- TiC on 14 monolayers of aluminum nitride on GaN at a strain of −1.9% with indium in channel monolayer 2: our DFT code (LDA) (remark: planes in order from the GaN) sheet density 21.4 10¹²/cm², mean barrier height 2.43 eV, least buckling of a nitride plane 0.58 Å, depth of the electron gas 3.47 Å, subband splitting 1.05 eV
- RaPaN2 in R-3m, (0001) surface, another cut: DFT-r2SCAN surface energy 0.9 J/m²
- TiCo2Ni in P4/mmm, #123: DFT-r2SCAN largest atomic moment 1.36 μB, magnetisation 0.46 T, size of the spin polarisation at Fermi level 88 %
- KIO3 in P1, #1: DFT-r2SCAN volume 18 Å³ per atom; vs experiment: volume 17.78 Å³/atom (diffraction)
- HF/trifluoroacetic acid at 280 °C and 15000 Pa: B3LYP-D3(BJ) saddle energies with OrbMol vibrations in Eyring rates (remark: the pressure is the additive's, beside 1,000 Pa of HF) helper's share of the nitride's rate 0.95, log10 of the nitride's etch rate in nm/min -1.34, log10 of the selectivity for nitride 3.75
- ZnAs2O4 in P2_1/c, #14, (001) surface plane: r²SCAN+rVV10 semilocal electron affinity 2.21 eV, semilocal ionisation energy 6.17 eV
- BiSbBr4Cl2 in C2, #5: r²SCAN+rVV10 lowest optical vibration at Γ -25 cm⁻¹, highest vibration at Γ, with the longitudinal shift 241 cm⁻¹
- ZrSnS4 in P2/m, #10, (001) surface plane: r²SCAN+rVV10 semilocal ionisation energy 6.60 eV, semilocal electron affinity 6.50 eV
- Y2NBr2 in R-3m, #166: rev-vdW-DF2 density 5.25 g/cm³, energy above competing phases -47 meV/atom, states at Fermi level 0.29 per eV per atom
- KLu2AgS4 in R3m: DFT-r2SCAN electron mass in the lightest direction 0.56 mₑ, electron mass in the heaviest direction 4.91 mₑ, density-of-states mass of the electrons 2.45 mₑ, electrons' distance to the next band at their edge 0.71 eV, electrons' least distance to the next band, among the states near their edge 0.69 eV, hole mass in the lightest direction 0.66 mₑ
- Cu overlayer formed on Rh(100) at T = 400 K and F = 0.5 ML s⁻¹: VASP (PBE) terrace barrier 0.561 eV, descent barrier 0.402 eV, log10 of the islands per cm² 12.53, seed left bare at 1 ML 7.63 %, atoms swapped into the seed 0.0 %
- MgMoB4 in P6/mmm: PET-OMat, on slabs that it relaxed and DFT didn't mean surface energy of the equilibrium shape, from slabs that a learned potential alone relaxed 1.74 J/m², share of the equilibrium shape on its main form of face, from slabs that a learned potential alone relaxed 75 %, flatness of the equilibrium shape, from slabs that a learned potential alone relaxed 1.57, elongation of the equilibrium shape, from slabs that a learned potential alone relaxed 1, sphericity of the equilibrium shape, from slabs that a learned potential alone relaxed 0.89
- MoSe2: monolayer MoSe2 with 1 C, 1 O and 1 H added, and 1 Se removed, structure f17c6b: our DFT code (PBEsol) energy from the start 0.16 eV
- ZnTe grown at 700 °C (anion share 0.6) with As at a doping level of 10^16.7 cm⁻³: VASP (PBEsol with hybrid band edges) (remark: an upper limit) log10 of the compensating charge per cm³ 12
- WS2, doped with 10^19.8 cm⁻³ Ta, grown at 650 °C with anion share 0.3: our DFT code (r²SCAN) log10 of the holes per cm³ 19.80, supersaturation -0.313 eV
- CsSrRh4Ge4 in P4/mmm, #123: DFT-r2SCAN density 6.92 g/cm³, cohesive energy 4.65 eV/atom, states at Fermi level 0.294 per eV per atom
- AlZrTe in Cmcm, #63: DFT-PBE volume 27 Å³ per atom
- ordered Sr0.25Ca0.75O in I4/mmm, #139: DFT-r2SCAN density 3.84 g/cm³, energy above competing phases 35 meV/atom, cohesive energy 5.55 eV/atom
- fourfold-coordinated vacancy in polar HfO2 at Δμ(O) = −4.13 eV: our DFT code (r²SCAN, Freysoldt) relaxation energy of the first electron 1.16 eV, binding energy 0.000 eV
- CsAu4InS4 in P42/nmc, (100) surface: r²SCAN+rVV10 (remark: may be polar) surface energy 0.7 J/m²
- K3VO4 in Pnma, #62: DFT-r2SCAN volume 18 Å³ per atom; vs experiment: K3VO4 (I-42m): volume 17.82 Å³/atom (diffraction)
- A15 Mo3Sn, (100) surface plane: DFT-r2SCAN work function 4.3 eV
- AgSnSb2Te5 in P3m1: r²SCAN+rVV10 energy above competing phases 71 meV/atom, states at Fermi level 0.48 per eV per atom
- LaCuPb in P6_3/mmc, #194: DFT-r2SCAN formation energy -0.5 eV per atom
- GdBC in P-6m2, #187: DFT-PBE largest atomic moment 6.87 μB, magnetisation 0.00 T, size of the spin polarisation at Fermi level 0.0 %, lead of parallel spins over the best other order -1 meV per magnetic atom
- PrMg in Pm-3m, #221, H_i: DFT-r2SCAN (remark: 4f moments left out) binding energy of one added H atom 0.65 eV, volume that one added H atom takes up -2.0 Å³, change of the cell's net moment with one H atom added 0.00 μB
- NaN3 in Cmce, #64, (100) surface plane: r²SCAN+rVV10 surface energy 0.1 J/m²
- HfTa in Cmme, #67, (021) surface plane: r²SCAN+rVV10 surface energy 2.2 J/m²
- ThNb2Si2C in P4/mmm, #123: DFT-r2SCAN formation energy -0.7 eV per atom
- SrHI in P4/nmm: DFT-HSE06 calculated band gap 4.0 eV
- chalcopyrite CuInTe2: r²SCAN+rVV10 magnetic moment 0.0 μB per atom
- CsBaInTe3 in C2/m, #12: r²SCAN+rVV10 formation energy -1.3 eV per atom